{"compound": "Sn2InLu", "space_group": "P4/nmm, No. 129", "system": "sheared by +4.5% between the [110] and [001] axes", "method": "r²SCAN-L", "density of states within about 0.2 eV of the Fermi level [states/eV per atom]": 0.463}
{"compound": "VPd", "space_group": "P4/mmm", "method": "PET-OMat-S (machine-learned potential)", "volume [Å³ per atom]": 14.2}
{"compound": "Ni2Pt3", "space_group": "P-1, No. 2", "system": "spin polarisation off", "method": "HSE12", "remark": "doubtful: it includes the strain energy of another functional's geometry", "energy relative to the ferromagnetic start [meV per Ni atom]": 1140}
{"compound": "C6H3I2NO3", "space_group": "P-1", "method": "HSE06+D3", "volume [Å³ per atom]": 15.1, "experiment": "volume = 14.42 Å³/atom (120 K, diffraction)"}
{"compound": "LiO (lithium peroxide)", "space_group": "Fm-3m, No. 225", "method": "TM", "density of states within about 0.2 eV of the Fermi level [states/eV per atom]": 1.246, "mean Fermi velocity [10⁵ m/s]": 2.501, "energy relative to the P63/mmc structure [meV/atom]": 509.1}
{"compound": "1T-vanadium disulfide", "method": "r²SCAN+D3(BJ)", "bulk modulus [GPa]": 51}
{"compound": "NiTa2As", "space_group": "P21/m, No. 11", "system": "ε_biax = +1% in the (100) plane", "method": "GGA-PBEsol", "density of states within about 0.2 eV of the Fermi level [states/eV per atom]": 0.531, "energy relative to the unstrained cell [meV/atom]": 2.892, "mean in-plane stress, positive in tension [GPa]": 3.127}
{"compound": "Au2CaGeS2Se2", "space_group": "P21212, No. 18", "method": "M06-2X", "calculated smallest direct gap [eV]": 4.334}
{"compound": "HfAg2MgSe4", "space_group": "I-4, No. 82", "method": "BEEF-vdW", "volume [Å³ per atom]": 28.6}
{"compound": "V3MgN", "space_group": "Pm-3m, No. 221", "method": "HSE", "net magnetic moment [μB per atom]": 0.83}
{"compound": "Ni7Pd", "space_group": "P-6m2, No. 187", "method": "MACE-MPA-0 (machine-learned potential)", "remark": "without LO-TO splitting", "highest zone-center phonon frequency [cm⁻¹]": 269}
{"compound": "RhBa4P", "space_group": "C2/m, No. 12", "system": "ε_biax = +1.6% in the (001) plane", "method": "MACE-MPA-0 (machine-learned potential)", "volume [Å³ per atom]": 49.1}